DFT results

## LaAlN2 [P21/c]
DFT (r2SCAN) results
B_0: 116 GPa

## orthorhombic triiron nitride [C222_1]
DFT (r2SCAN) results
mean atomic volume: 10.5 Å^3/atom
lab value: Fe3N (P6322): volume = 10.58 Å³/atom (diffraction)

## Ti3V5Co8Cu3Si8 [Pmm2], (110) surface, no spin
DFT (r2SCAN) results
remark: may be polar
γ_surf: 2.59 J/m2

## cubic IrCuBe4 [F-43m], H interstitial defect
DFT (r2SCAN) results
H binding energy (one added atom): -0.76 eV
V(host + one H atom) − V(host): 3.2 Å3
change in total magnetic moment of the cell on adding one H atom: 0.00 Bohr magnetons

## CoTe [P4/nmm]
r2SCAN+rVV10 results
largest site-resolved magnetic moment: 1.57 Bohr magnetons
saturation magnetization: 0.00 T
abs(P(E_F)): 0.00 %
energy of the lowest non-ferromagnetic order relative to the ferromagnetic state: -23.4 meV per magnetic atom

## cubic K3AsTe3 [P2_13]
r2SCAN+rVV10 results
mean surface energy of the equilibrium morphology: 0.27 J/m2
dominant facet family's share of the equilibrium crystal shape (ECS) area: 43 %
flatness of the Wulff polyhedron: 1
elongation of the Wulff polyhedron: 1
particle sphericity from the Wulff construction: 0.95
energy of formation for a particle 5 nanometres in size: -0.787 eV per atom

## D03 trimanganese silicide
DFT (r2SCAN) results
mean atomic volume: 11.2 Å^3/atom
lab value: volume = 11.71 Å³/atom (diffraction)

## tetragonal ditungsten boride [I4/m], H interstitial defect
DFT (r2SCAN) results
H binding energy (one added atom): -0.73 eV
V(host + one H atom) − V(host): 2.5 Å3
change in total magnetic moment of the cell on adding one H atom: 0.00 Bohr magnetons